Calculated properties

According to PBEsol+D3, ordered InGa₀.₅Al₀.₅O₃ in P6̄m2, No. 187 has a hole effective mass mh* harmonically averaged over directions of 1.671 mₑ. According to LAK, In₃NAs₂ in P3m1, No. 156 (remark: doubtful: it includes the strain energy of another functional's geometry) has a formation energy per atom of -0.1 eV/atom. At the DFT (PBEsol) level, TiO₂ in P3₂21, No. 154 (remark: doubtful: it includes the strain energy of another functional's geometry) shows a formation energy per atom of -3.0 eV/atom. When TiO2 (rutile, P42/mnm) is measured, the formation enthalpy is -220.1 kcal/mol. At the MACE-MPA-0 (machine-learned potential) level, HfTaC2 in P4/mmm shows a G_Hill of 230.5 GPa, a Young's modulus E in the Hill approximation of 560.5 GPa, a C11 of 633.8 GPa, a C12 of 214.1 GPa, a C13 of 145.6 GPa and a C33 of 679.3 GPa. As measured, HfTaC2 (alloy, Fm-3m) has a Young's modulus of 523.8 GPa. At the DFT (PBEsol) level, C14 HfAl₂ ((0001) in-plane biaxial strain of +1.6%) shows a calculated energy band gap of 0.0 eV. At the DFT (PBE) level, cubic Mg₂Si shows a volume of 21 Å³ per atom. In the lab, it shows a volume of 21.34 Å³/atom (diffraction). At the r2SCAN meta-GGA level, WFe in Cmmm, No. 65 ((001) in-plane biaxial strain of -2.4%) shows a net magnetic moment μ of 0.0 μB/atom. According to rVV10, ordered AlTe₀.₂₅Se₀.₂₅S₀.₅ in P3m1, No. 156 (at a pressure of 3 GPa) has a me* of 0.57 mₑ. At the r2SCAN meta-GGA level, Ag₂Cu₂TeO₆ in C2/m, No. 12 shows a net magnetic moment μ of 0.0 μB/atom. At the LAK level, ordered Ba₀.₅Sr₀.₅SnS₃ in Imm2, No. 44 (remark: doubtful: it includes the strain energy of another functional's geometry) shows a formation energy per atom of -1.2 eV/atom. According to DFT (PBE), CuGaOSe in P3m1, No. 156 (remark: doubtful) has a ⟨vF⟩ of 3.272 10⁵ m/s. At the DFT (PBEsol) level, ScLaBiFeO₆ in R3, No. 146 ((0001) in-plane biaxial strain of +1.6%) shows a perpendicular strain ε⊥ along the (0001) normal of -1.699 %. According to DFT (PBE), Zr3CN2 in P-3m1 (+0.75% biaxial strain in the (11-20) plane) has a DOS within ~0.2 eV of EF of 0.313 states/eV per atom. According to PBE+D3(BJ), HfSnCl₈ in P2, No. 3 has a volume of 27 Å³ per atom. According to PET-OMat-S (machine-learned potential), NbP in I4₁md, No. 109 ((110) in-plane biaxial strain of -2%) has a lowest optical-branch frequency at the BZ center (negative for an imaginary mode) of 181.8 1/cm. At the DFT-LDA level, a 2D sheet of ZnH₂O₂ shows a calculated energy band gap of 2.7 eV. According to CHGNet 0.3.0 (machine-learned potential), SnHfO₄ in Cmmm, No. 65 has a G_Hill of 70.36 GPa, a Young's modulus E in the Hill approximation of 185.7 GPa, a Poisson's ratio νH in the Hill approximation of 0.320, an aggregate compressional wave velocity VP of 5.806 km s⁻¹, an aggregate shear-wave velocity VS of 2.987 km s⁻¹ and a Debye temperature ΘD from the average sound velocity of 427.1 K. At the PET-OMat-S (machine-learned potential) level, FeCoB₂ in P2₁/m, No. 11 (-0.75% [010] uniaxial strain) shows a volume of 8 Å³ per atom. At the DFT-LDA level, MnP-type FeAs in Pnma, No. 62 (at a pressure of 5 GPa) (remark: doubtful) shows a DOS within ~0.2 eV of EF of 0.469 states/eV per atom. At the HSEsol level, CaCr₄S₈ in R3̄m, No. 166 (magnetic moments reversed on every other (101̄0) plane) shows a largest single-site spin moment (m_max) of 2.871 μB. At the DFT (PBEsol) level, ZrGeO₄ in P2/c, No. 13 (remark: doubtful) shows a hole effective mass mh* harmonically averaged over directions of 2.407 mₑ. According to DFT (PBEsol), ordered Hf₀.₅Ti₀.₅O₂ in C2/m, No. 12 (remark: doubtful: it includes the strain energy of another functional's geometry) has a formation energy per atom of -3.3 eV/atom. Experimentally, HfTiO4 (orthorhombic alpha-PbO2 type, disordered, Pbcn) has a formation enthalpy of -2034 kJ/mol (powder, 298 K, oxide-melt solution calorimetry with tabulated oxide enthalpies). According to PBE+D3(BJ)-ATM, ordered Sc₀.₅In₀.₅N in P4/mmm, No. 123 (remark: without LO-TO splitting) has a highest optical phonon frequency at Γ of 509 1/cm. According to PBEsol+D3(BJ), Bi₂MgSnO₆ in P4/mmm, No. 123 has a calculated energy band gap of 0.3 eV.